DFT results

When Ba₂Mn₂NiF₁₀ (No. 12) is calculated with PBE+U, the magnetic moment is 0.00 μB/atom.
We ran LAK on SiO₂ (No. 180) and found that its calculated smallest direct gap is 6.226 eV. Measurements on SiO2 (P42/mnm) find an optical gap of 8.75 eV (single crystal, 290 K, optical absorption threshold).